DFT results

formula, space group, system, functional, remark, result, expt.
Si8C3Ge5, Cm, -, MS2, doubtful: it includes the strain energy of another functional's geometry, formation energy per atom 0.35 eV/atom, -
ZrTi5, P-6m2, +1% uniaxial strain along [11-20], PBEsol, -, volume 17.7 Å³ per atom, -
SnPtS4, -, "sheet, +1.2% biaxial strain in its plane", PBE, -, total energy per atom referenced to zero strain 3.379 meV atom⁻¹; average in-plane stress (tensile positive) 1.135 N/m, -
Ru2Co3Au3, P4mm, -1% uniaxial strain along [100], MACE-MPA-0 (machine-learned potential), -, volume 14.5 Å³ per atom, -
AgAu2Ga, F-43m, -, revPBE, -, "near-Fermi-level density of states (DOS, window half-width ≈ 0.2 eV) 0.355 states/eV per atom; Fermi velocity averaged over the Fermi surface 9.190 10⁵ m/s", -
CoPd2NiGe4, Pm, -1% biaxial strain in the (001) plane, PBEsol, -, length of lattice vector a 5.504 Å; unit-cell edge length b 3.389 Å; unit-cell edge length c 6.128 Å; crystallographic density Dx 9.020 g/cm3; average nearest-neighbor distance ⟨dNN⟩ 2.390 Å; shortest Co nearest-neighbour distance 2.381 Å, -
2H-SiC, P63mc, started as wurtzite, revPBE, -, compression modulus 212 GPa, "SiC (β, F-43m): bulk modulus = 220 GPa"
GeBi2Sb2Te7, P-3m1, -, GLLB-SC, -, calculated E_gap 0.56 eV, -
VSe2, -, "sheet, +1% biaxial strain in its plane", rSCAN, -, total magnetic moment per atom 0.33 Bohr magnetons per atom, -
ordered GaP0.5Sb0.5, P-4m2, -, PBEsol, -, GH 38.86 GPa; E_Hill 97.09 GPa; elastic constant C11 123.8 GPa; elastic constant C12 24.31 GPa; elastic constant C13 45.38 GPa; elastic constant C33 102.9 GPa, -
half-Heusler TaFeSb, -, +1% biaxial strain in the (001) plane, PBEsol, -, volume 17.2 Å³ per atom, -
GeFe2O4, I41/amd, -, PBE+U, -, length of lattice vector a 6.040 Å; unit-cell edge length c 8.510 Å, -
Ba3Sr3Mn2N6, P-6, "+4.5% biaxial strain in the (0001) plane, other dimensions held", PBEsol, -, "near-Fermi-level density of states (DOS, window half-width ≈ 0.4 eV) 0.458 states/eV per atom; spin polarisation near the Fermi level 56.86 %; largest atomic spin magnetic moment 1.106 μB; total energy per atom referenced to zero strain 15.52 meV atom⁻¹; mean biaxial stress (tension positive) 2.336 GPa", -
ordered BaZr0.5Ti0.5O3, Fm-3m, -1.5% uniaxial strain along [110], LDA, -, calculated Eg (direct) 2.328 eV, -
TaPO5, C2/c, -3.6% biaxial strain in the (100) plane, CHGNet 0.3.0 (machine-learned potential), -, total energy per atom referenced to zero strain 17.81 meV atom⁻¹; mean biaxial stress (tension positive) -5.955 GPa, -
Ti2IrPtSi4, Pm, +0.75% shear strain between [010] and [100], PBEsol, -, "near-Fermi-level density of states (DOS, window half-width ≈ 0.2 eV) 0.448 states/eV per atom; total energy per atom referenced to zero strain 0.144 meV atom⁻¹; shear stress 0.434 GPa", -
Hf5ZrN6, P2/m, +1.12% shear strain between [010] and [001], PBEsol, -, average nearest-neighbor distance ⟨dNN⟩ 2.229 Å; shortest Hf nearest-neighbour distance 2.209 Å; d_max from Hf to its first coordination shell 2.266 Å, -
HgCdSTe, R3m, -, PBE, -, crystallographic density Dx 6.243 g/cm3; average nearest-neighbor distance ⟨dNN⟩ 2.657 Å; length of lattice vector a 4.458 Å; unit-cell edge length c 43.82 Å; average nearest-neighbor distance at the 4-coordinate Cd site 2.733 Å, -
AgTiS2, R3m, -, SevenNet-l3i5 (machine-learned potential), -, formation energy per atom -0.85 eV/atom, -
IrCuAl, P3m1, -, PET-OMat-S (machine-learned potential), -, volume 13.9 Å³ per atom, -
CaTi2Pb2, P4/nmm, at 8 GPa, r2SCAN, -, "near-Fermi-level density of states (DOS, window half-width ≈ 0.2 eV) 1.194 states/eV per atom", -
ordered In0.5Ga0.25Al0.25N, I-4, +1.5% biaxial strain in the (001) plane, PBEsol, -, ε⊥ (normal to the (001) plane) -1.944 %, -
cubic perovskite PbTiO3, -, -, PBE, -, volume 12.5 Å³ per atom, "PbTiO3 (P4mm): volume = 12.66 Å³/atom (90 K, diffraction)"
InGaZnO4, R3m, -, PBE, -, lowest q = 0 optical phonon frequency ν_opt (minus sign if imaginary) 85.73 cm^-1, -
Na5LiSe6, P-62m, at 1.5 GPa, PBEsol, -, volumetric strain -5.048 %, -
PdP2, C2/c, "+1.5% biaxial strain in the (001) plane, other dimensions held", PBEsol, -, electron band mass 0.19 m₀, -
RbAu4In2, I4/mcm, "+1.6% uniaxial strain along [001], other dimensions held", PBEsol, -, "near-Fermi-level density of states (DOS, window half-width ≈ 0.4 eV) 0.364 states/eV per atom; uniaxial stress σ (positive in tension) 2.442 GPa", -
SnSe, -, sheet, r2SCAN, -, ionization potential (IP) 4.45 eV, -
BaMnSb2, I4/mmm, +5.4% shear strain between [110] and [001], PBE, not the ground state, "near-Fermi-level density of states (DOS, window half-width ≈ 0.2 eV) 0.815 states/eV per atom; spin polarisation near the Fermi level -15.06 %; largest atomic spin magnetic moment 3.727 μB; total energy per atom referenced to zero strain 6.417 meV atom⁻¹; shear stress 1.225 GPa", "BaMnSb2 (I4/mmm): ordered moment = 3.95 μB (for Mn, at 4 K, by neutron diffraction, on a single crystal)"
MoSe2, -, sheet, PBE, -, conduction band minimum below the vacuum level 3.89 eV, -
ordered Hf0.5Zr0.5N, P-6m2, +0.8% biaxial strain in the (0001) plane, LDA, -, "near-Fermi-level density of states (DOS, window half-width ≈ 0.2 eV) 0.263 states/eV per atom; total energy per atom referenced to zero strain 2.851 meV atom⁻¹; mean biaxial stress (tension positive) 5.130 GPa", -
LaMn2Si2, I4/mmm, +3% biaxial strain in the (001) plane, PBEsol, -, length of lattice vector a 4.085 Å; unit-cell edge length c 10.18 Å; crystallographic density Dx 5.961 g/cm3; average nearest-neighbor distance ⟨dNN⟩ 2.539 Å; shortest La nearest-neighbour distance 3.178 Å; d_max from La to its first coordination shell 3.264 Å, "unstrained LaMn2Si2 (I4/mmm): a = 4.116, c = 10.615 Å (295 K, powder X-ray diffraction)"